First-principles data

We ran DD-r²SCANH on Al4Si4C7 (R-3m, rhombohedral) and found that its calculated band gap Eg is 2.0 eV. When Sb2Po2Te (R-3m, rhombohedral) is calculated with r²SCAN+rVV10, the theoretical density is 7.72 g cm⁻³, the energy above the convex hull of competing phases is -21 meV atom⁻¹, the cohesive energy is 2.68 eV atom⁻¹ and the density of states at the Fermi energy is 0.01 per eV per atom. When Mn4GeSe2 (I4/mmm, tetragonal) is calculated with DFT (r2SCAN), the shear modulus is 17 GPa and the elastic modulus (E) is 40 GPa. When SrNiC2 (Amm2) is calculated with the learned potential PET-OMATPES, at its own relaxed structure and not DFT's, the MLIP-relaxed volume is 13.98 Å3/atom, the ML-potential energy of formation for structures optimised with the same potential is -0.177 eV atom⁻¹ and the MLIP energy above competing phases (MLIP-relaxed structures) is -38 meV atom⁻¹. We ran DFT (r2SCAN) on the NiIr7(331) surface (Fm-3m, cubic) and found that its γ_surf is 2.8 J/m^2. When Ti2OSe2 (I4/mmm, tetragonal) is calculated with HSE06+D3 (remark: the magnetic order is undecided), the maximum atomic magnetic moment μ_max is 0.53 μ_B and the saturation magnetic polarisation Js is 0.00 T. When NiAs-type MgSe is calculated with DD-RSH-CAM with spin-orbit coupling, the calculated band gap Eg is 1.4 eV. Measurements on MgSe (zincblende, F-43m) find a band gap of 4.0 eV. When LiSi2N3 (Cc, monoclinic) is calculated with hybrid DFT (HSE06), the calculated band gap Eg is 4.4 eV. Experiment gives LiSi2N3 (Cmc21) an optical gap of 6.4 eV (the energy of exciton creation, at an unstated temperature, by diffuse reflectance). When SrMn2PtTe6 (P-3m1) is calculated with DFT (r2SCAN), the average volume per atom is 29 Å3/atom. When AlTe (R3m, rhombohedral) is calculated with diffusion Monte Carlo on cohesion (with LDA's fixed nodes), the DMC cohesive energy is 3.45 eV atom⁻¹. We ran r²SCAN+rVV10 on MoO2 (P63/mmc, hexagonal) and found that its B0 is 112 GPa. We ran hybrid DFT (HSE06) on CrRh3O6 (R3, rhombohedral) and found that its enthalpy of formation is -1.2 eV atom⁻¹. When Ca2PbSnTeSe3 (R3m, rhombohedral) is calculated with r²SCAN+rVV10, the B0 is 52 GPa. We ran DFT (r2SCAN) on Cu2MoO3 (P21/m) (no spin) and found that its calculated band gap Eg is 0.0 eV. When the La5Cr5O14(010) surface (C2/c, monoclinic) is calculated with r²SCAN+U, the γ_surf is 1.5 J/m^2. We ran DFT (r2SCAN) on Ti5VCrBi (P4/mmm, tetragonal) and found that its net magnetization is 0.2 Bohr magnetons per atom. When AgFeBr4 (P-42c, tetragonal) (element: Fe) is calculated with r²SCAN+U+V (U and V by linear response), the maximum local magnetic moment (r2SCAN+U+V) is 3.98 μ_B. When Mg2VSe4F (C2/m, monoclinic) is calculated with r²SCAN+rVV10, the maximum atomic magnetic moment μ_max is 2.05 μ_B, the saturation magnetic polarisation Js is 0.00 T and the min(E_non-FM) − EFM is -14 meV per magnetic atom. We ran DFT (r2SCAN) on the (011) surface of ScNb3Mn4Be4 (Pmm2) and found that its γ_surf is 2.1 J/m^2. When the Cs3SI(110) surface (P4/nmm, tetragonal) is calculated with DFT (r2SCAN) (remark: perhaps lowered by a distortion), the γ_surf is 0.1 J/m^2. When ScSbSe2 (P21/m, monoclinic) is calculated with r²SCAN+rVV10, the calculated lowest direct bandgap is 0.99 eV. We ran r²SCAN+rVV10 on Cu6InP3 (R3m, rhombohedral) and found that its average volume per atom is 15 Å3/atom. We ran DFT (r2SCAN) on the Ni13Pt2(011) surface (P-1, triclinic) and found that its γ_surf is 2.0 J/m^2. When Sr2YMn2FeO9 (P-3c1) is calculated with hybrid DFT (HSE06), the net magnetization is 0.0 Bohr magnetons per atom.